EuHfF7 (P21) by the Hubbard-I limit (on PBEsol, with multiplets scaled to measurement) -> valence-band-to-4f charge-transfer energy 5.12 eV, lanthanide valence in the Hubbard-I approximation 3